| formula | symmetry | system | functional | remark | result | experimental value |
|---|---|---|---|---|---|---|
| intermetallic MnNi5Ga6 | Immm | (001) in-plane biaxial strain of -2% | HSE06 | not the ground state; doubtful: it relaxed to a cell whose proportions differ from the given one's by over 8% | net spin moment 0.4 μB per atom | - |
| intermetallic AgCu3Al6 | P3m1 | - | mBEEF | - | D(E) averaged from about 0.2 eV below to about 0.2 eV above EF 0.250 states/eV per atom | - |
| BGeLiO4 | I-4 | - | HSE06@PBE | - | calculated VBM–CBM gap 6.7 eV | - |
| B2N3Sc | P63/m | constrained to the AlB2N3 lattice | HSE06 | - | average electron effective mass 0.66 m_e | - |
| vacancy-ordered double perovskite Br6Rb2Se | - | uniaxial strain ε = +1.2% along [111] | LDA | doubtful | directionally averaged hole effective mass (harmonic mean) 1.152 m_e | - |
| ThBi | Pm-3m | - | WC | doubtful: it includes the strain energy of another functional's geometry | energy per atom referenced to the R-3m atomic arrangement -303.6 meV atom⁻¹ | - |
| CuNiPdSi3Y3 | P-6 | - | PBEsol | - | D(E) averaged from about 0.2 eV below to about 0.2 eV above EF 0.318 states/eV per atom | - |
| pyrite-type silicon diphosphide | Pa-3 | - | r²SCAN | - | D(E) averaged from about 0.4 eV below to about 0.4 eV above EF 0.103 states/eV per atom; shear modulus (VRH average) 92.75 GPa; Young's modulus E in the Hill approximation 221.3 GPa; elastic constant C11 224.7 GPa; elastic constant C12 67.78 GPa; elastic constant C44 103.7 GPa | - |
| HfPtS3Te | P3m1 | - | HSE06 | - | calculated minimum direct energy gap 1.607 eV | - |
| NbMo3SSe7 | P3m1 | - | rVV10 | - | D(E) averaged from about 0.4 eV below to about 0.4 eV above EF 0.254 states/eV per atom | - |
| yttrium lead carbide Y3PbC | Pm-3m | (110) in-plane biaxial strain of +1.6% | r²SCAN | - | D(E) averaged from about 0.2 eV below to about 0.2 eV above EF 0.471 states/eV per atom; elastic strain energy 6.682 meV atom⁻¹; half-trace of the in-plane stress tensor (compression negative) 2.816 GPa | - |
| intermetallic Ru3Cu2Al5 | P2/m | - | PET-OMat-S (machine-learned potential) | - | average volume per atom 13 Å^3/atom | - |
| intermetallic ZrRuFeSn | F-43m | - | PBEsol+DMFT | - | max. long-lived d moment (PM state) 0.180 μB; largest instantaneous d-shell moment m_inst 1.720 μB; ratio of the quasiparticle effective mass to the band mass 1.459 | - |
| aluminum titanium nitride Al2TiN3 | Cmmm | - | r²SCAN | - | D(E) averaged from about 0.4 eV below to about 0.4 eV above EF 0.185 states/eV per atom; shear modulus (VRH average) 213.0 GPa; Young's modulus E in the Hill approximation 508.4 GPa; isotropic Poisson ratio (VRH) 0.194; vL (polycrystal) 11.11 km/s; transverse wave speed cT in a polycrystalline solid 6.852 km/s | - |
| lead magnesium selenide PbMgSe2 | Pmmn | +4.5% [010]/[100] shear strain | HSE12s | - | calculated VBM–CBM gap 1.5 eV | - |
| Al2GaGeRhSc3Sn | Ima2 | - | PET-MAD-S 1.6 (machine-learned potential) | - | formation energy -0.8 eV atom⁻¹ | - |
| CaB6 | Pm-3m | - | r2SCAN+D3(BJ) | - | bulk modulus B 158 GPa | bulk modulus = 170 GPa (powder, synchrotron XRD in a diamond anvil cell at room temperature) |
| AsGa5N3P | Imm2 | - | PET-MAD-S 1.6 (machine-learned potential) | - | average volume per atom 15 Å^3/atom | - |
| copper tin oxide Cu6SnO8 | Fm-3m | at a pressure of 6 GPa | PBEsol | - | average volume per atom 12 Å^3/atom | - |
| RuCoPbO6 | P-31c | - | PBEsol | - | D(E) averaged from about 0.4 eV below to about 0.4 eV above EF 0.566 states/eV per atom; spin polarization near the Fermi level 12.46 %; max. atomic spin moment ms 0.647 μB; energy per atom referenced to the P312 atomic arrangement -0.508 meV atom⁻¹ | - |
| intermetallic CuPtNi2Al2 | Amm2 | uniaxial strain ε = -0.8% along [001] | SCAN+rVV10 | - | D(E) averaged from about 0.2 eV below to about 0.2 eV above EF 0.399 states/eV per atom | - |
| ordered Cd0.5Hg0.5S0.25Te0.75 | P3m1 | (0001) in-plane biaxial strain of +0.5% | r²SCAN | - | strain perpendicular to the (0001) plane -0.388 % | - |
| W3VSe8 | P-6m2 | - | HSE06 | - | max. atomic spin moment ms 1.284 μB | - |
| CdTlSbS | R3m | - | r²SCAN | - | formation energy -0.3 eV atom⁻¹ | - |